LaMnSi2 (Cmcm, orthorhombic), Ba replacing La, -1% biaxial strain in the (010) plane, 1/8 doping | DFT-PBEsol | DOS within ~0.4 eV of E_F 0.511 states/eV per atom | spin polarization near the Fermi level -17.76 % | M_tot per cell 14.54 μB | maximum local spin moment 1.837 μB
MoRe2Se4 (P1, triclinic), Ru replacing Re (site 2 of 4), 1 out of 8 | PET-OMat-S (machine-learned potential) | ΔE_sub 0.1 eV
BiSbSeTe2 (P21/m, monoclinic), 2D form, thickness 1 layer | SCAN | electron affinity (EA) 4.3 eV
RuNiSi4(101) surface (P4/mmm, tetragonal), 12.7 Å thick | PW91 | DOS within ~0.2 eV of E_F 0.320 states/eV per atom
Ta2W2Mo (Cm, monoclinic) | DFT-r2SCAN | a-axis lattice constant 13.20 angstrom | lattice constant b 4.527 angstrom | lattice constant c 2.807 angstrom | density 16.51 g/cc | average nearest-neighbor distance ⟨d_NN⟩ 2.755 angstrom | lattice parameter β (conventional cell) 98.23 deg
Hf3Zr2N5(010) surface (Immm, orthorhombic), 6.8 Å thick | DFT (LDA) (remark: doubtful: it includes the strain energy of another functional's geometry) | surface energy γ 2.0 J m⁻²
TiAl3-type Pd3In | DFT-PBE (remark: doubtful) | DOS within ~0.2 eV of E_F 0.410 states/eV per atom
GeSi2O6 (C2, monoclinic), Al replacing Si, doped with 25% aluminum | DFT-PBE | M_tot per cell 1 μB | maximum local spin moment 0.211 μB
HfMoO5 (Pm, monoclinic) | DFT-PBEsol | average volume per atom 13 Å³/atom
IrNiSi2(010) surface (Pmc21, orthorhombic), 11.9 Å thick | DFT-PBE | average nearest-neighbor distance ⟨d_NN⟩ 2.327 angstrom | film thickness (nucleus to nucleus) 10.77 angstrom | shortest interatomic distance 2.311 angstrom
WMoSe4 (P-6m2), neutral Se vacancy (next to 3 Mo), 24-atom cell | DFT-HSE06 | computed width of the largest electronic gap close to E_F 0.637 eV | computed highest occupied to lowest unoccupied eigenvalue gap 0.637 eV [lab value: Mo0.5W0.5Se2 (monolayer, P63/mmc): optical gap 1.63 eV (monolayer, 12 K, photoluminescence)]
Na2FBr (R-3m, rhombohedral), neutral Na self-interstitial, 52 atoms per supercell, pure elements as reference | DFT-PBE (remark: doubtful: it includes the strain energy of another functional's geometry) | E_f 2.5 eV
Cu3Au-type Pt3Cd, neutral Cd vacancy, calculated in a cell of 32 atoms | DFT-PBEsol | DOS within ~0.4 eV of E_F 0.820 states/eV per atom
Ge2SSe (Pmc21, orthorhombic), 2D form, 4-layer-thick film | rev-vdW-DF2 (remark: doubtful) | electron affinity (EA) 4.1 eV
CsRbH2 (P4/mmm, tetragonal) | DFT-PBE (remark: doubtful: it includes the strain energy of another functional's geometry) | mixing energy relative to CsH and RbH in the Fm-3m structure 10.61 meV per atom
KHS(010) surface (P21/m, monoclinic), 4.9 Å thick | DFT-PBEsol | film thickness (nucleus to nucleus) 3.697 angstrom | shortest interatomic distance 1.361 angstrom